Within PET-OMat-S (machine-learned potential), ErNb (P-6m2) is found to have a second-order elastic constant C44 of 27.94 GPa, a Poisson's ratio (Voigt–Reuss–Hill average) of 0.345, a longitudinal wave speed c_L in a polycrystal of 3.576 km/s, a speed of sound (shear waves, polycrystal) of 1.740 km/s and a Debye temperature from elastic constants of 204.7 K.
TlAuP2 (R3m) was studied in MACE-MPA-0 (machine-learned potential), where its second-order elastic constant C44 equals 7.00 GPa, its Poisson's ratio (Voigt–Reuss–Hill average) equals 0.411, its longitudinal wave speed c_L in a polycrystal equals 2.968 km/s, its speed of sound (shear waves, polycrystal) equals 1.152 km/s and its Debye temperature from elastic constants equals 133.7 K.
Cs2LiAlI6 (P4/mmm) was studied in PET-MAD-S 1.6 (machine-learned potential), where its second-order elastic constant C44 equals 7.04 GPa.
Within PET-OMAD-S (machine-learned potential), Au4InGe (R3) is found to have a second-order elastic constant C44 of 28.24 GPa, a Poisson's ratio (Voigt–Reuss–Hill average) of 0.444, a longitudinal wave speed c_L in a polycrystal of 3.010 km/s, a speed of sound (shear waves, polycrystal) of 0.957 km/s and a Debye temperature from elastic constants of 124.0 K.
ferroelectric LN was studied in DFT-PBEsol, where its second-order elastic constant C44 equals 60.93 GPa, its Poisson's ratio (Voigt–Reuss–Hill average) equals 0.258, its longitudinal wave speed c_L in a polycrystal equals 6.622 km/s, its speed of sound (shear waves, polycrystal) equals 3.780 km/s and its Debye temperature from elastic constants equals 571.1 K. When LiNbO3 (R3c) is measured, the C44 is 60 GPa (single crystal, constant field), the Poisson's ratio is 0.25, the longitudinal speed of sound is 6.57 km/s (acoustic velocity for backward Brillouin scattering), the transverse speed of sound is 3600 m/s (single crystal, quasi-shear wave, about 5 deg from Z axis in Y-Z plane) and the Debye temperature is 572.2 K (298 K, from elastic constants, Hill average from single-crystal elastic constants, ultrasonic pulse).
Within PET-OMat-S (machine-learned potential), Sc2InN3 (P-3m1) is found to have a second-order elastic constant C44 of 89.76 GPa, a Poisson's ratio (Voigt–Reuss–Hill average) of 0.246, a longitudinal wave speed c_L in a polycrystal of 7.574 km/s, a speed of sound (shear waves, polycrystal) of 4.395 km/s and a Debye temperature from elastic constants of 633.8 K.
InCuGa2O4 (P-6m2) was studied in MACE-MPA-0 (machine-learned potential), where its second-order elastic constant C44 equals 31.11 GPa, its Poisson's ratio (Voigt–Reuss–Hill average) equals 0.309, its longitudinal wave speed c_L in a polycrystal equals 5.601 km/s, its speed of sound (shear waves, polycrystal) equals 2.947 km/s and its Debye temperature from elastic constants equals 423.6 K.
NaBa4Bi3O (I4/mcm) was studied in MACE-MPA-0 (machine-learned potential), where its second-order elastic constant C44 equals 17.86 GPa, its Poisson's ratio (Voigt–Reuss–Hill average) equals 0.247, its longitudinal wave speed c_L in a polycrystal equals 2.687 km/s, its speed of sound (shear waves, polycrystal) equals 1.558 km/s and its Debye temperature from elastic constants equals 154.6 K.
Ni7Al2Pb2 (P-6m2) was studied in MACE-MPA-0 (machine-learned potential), where its second-order elastic constant C44 equals 15.09 GPa.
TiMoN (R3m) was studied in SevenNet-0 (machine-learned potential), where its second-order elastic constant C44 equals 90.46 GPa, its Poisson's ratio (Voigt–Reuss–Hill average) equals 0.307, its longitudinal wave speed c_L in a polycrystal equals 7.458 km/s, its speed of sound (shear waves, polycrystal) equals 3.937 km/s and its Debye temperature from elastic constants equals 576.9 K.
SnSi5C6 (P3m1) was studied in PET-MAD-S 1.6 (machine-learned potential), where its second-order elastic constant C44 equals 125.1 GPa, its Poisson's ratio (Voigt–Reuss–Hill average) equals 0.194, its Vickers hardness (empirical model) equals 22.82 GPa, its longitudinal wave speed c_L in a polycrystal equals 9.904 km/s, its speed of sound (shear waves, polycrystal) equals 6.103 km/s and its Debye temperature from elastic constants equals 893.5 K.
Within PET-OMat-S+D3(BJ) (machine-learned potential), PbSnCl6 (R3) is found to have a second-order elastic constant C44 of 5.22 GPa and a Poisson's ratio (Voigt–Reuss–Hill average) of 0.318.
Within DFT (LDA), ZnSc2O4 (Fd-3m) is found to have a second-order elastic constant C44 of 93.77 GPa, a Poisson's ratio (Voigt–Reuss–Hill average) of 0.303, a longitudinal wave speed c_L in a polycrystal of 7.888 km/s, a speed of sound (shear waves, polycrystal) of 4.190 km/s and a Debye temperature from elastic constants of 618.6 K.
HfTiC2 (P4/mmm) was studied in PET-OMat-S (machine-learned potential), where its second-order elastic constant C44 equals 145.6 GPa, its Poisson's ratio (Voigt–Reuss–Hill average) equals 0.221, its longitudinal wave speed c_L in a polycrystal equals 7.014 km/s, its speed of sound (shear waves, polycrystal) equals 4.198 km/s and its Debye temperature from elastic constants equals 613.3 K.
Within DFT-PBE, cobalt (Fm-3m) is found to have a second-order elastic constant C44 of 144.1 GPa and a largest local magnetic moment (spin contribution) of 1.739 Bohr magnetons. As measured, Co (Fm-3m) has a C44 of 92 GPa (298 K). As measured, Co (cubic close-packed (fcc), nanocrystalline, Fm-3m) has an ordered moment of 1.8 μB (film, 21.6 nm, for Co, 300 K, SQUID magnetometry).
Within SevenNet-l3i5 (machine-learned potential), CsLuCl4 (R-3m) is found to have a second-order elastic constant C44 of 12.99 GPa.